Calculated properties

Compound	Symmetry	expt.	Method	Modulus of rigidity (G) [GPa]	E-modulus [GPa]
CaLaThB3N6	P-1, no. 2	-	r2SCAN+rVV10	64	167
LuCo2Tl	Pmma, no. 51	-	DFT-PBEsol	45	118
Ca3Bi2O	Cmcm, no. 63	-	r2SCAN+rVV10	25.9	65
Fe3Ge2Si	P6/mmm	-	DFT-r2SCAN	76	188
tetradymite-type Sb2Te2Se	R-3m	-	r2SCAN+D4	18	45
K3Ta2TcO8F	Cmmm, no. 65	-	DFT-r2SCAN	105	262
ZrTaCo2	Pmmn, no. 59	-	DFT-PBEsol	57	155
D019 Ti3Al	-	shear modulus 59 GPa, Young's modulus 151 GPa	DFT-r2SCAN	65	165
CoTa2O6	Pbcn, no. 60	-	r2SCAN+U	77	200
La2MnN3	Immm	-	DFT-r2SCAN	83	209
Ca2CdO3	I4/mmm	-	r2SCAN+rVV10	75	188
Ti5Cu8Zn3	Pm-3m, no. 221	-	DFT-r2SCAN	36	99
CuCr2S3Br	R-3m, no. 166	-	r2SCAN+rVV10	40	103
Cu2In2O5	Pna2_1, no. 33	-	DFT-r2SCAN	58	154
Cu5In3	Pm, no. 6	-	DFT-r2SCAN	31.1	82.9
CuMgO2	C2/m	-	DFT-r2SCAN	81	207
Mn4GaSb	P-6m2	-	DFT-r2SCAN	37	96
Ti7FeC6N2	Fm-3m, no. 225	-	DFT-r2SCAN	203	487
V3MnFe2	P4/mmm	-	DFT-r2SCAN	96	226
V3O5	P2_1/c, no. 14	-	r2SCAN+U	79	208
SrB2O3(OH)2	Cm, no. 8	-	r2SCAN+rVV10	52	133
Cu4In2GaAlS8	P-4, no. 81	-	DFT-r2SCAN	32	85
Cr6PdGa4	P4/mmm, no. 123	-	DFT-PBEsol	89	230
CoSb2S2O4F12	P-1, no. 2	-	r2SCAN+U+rVV10	8	20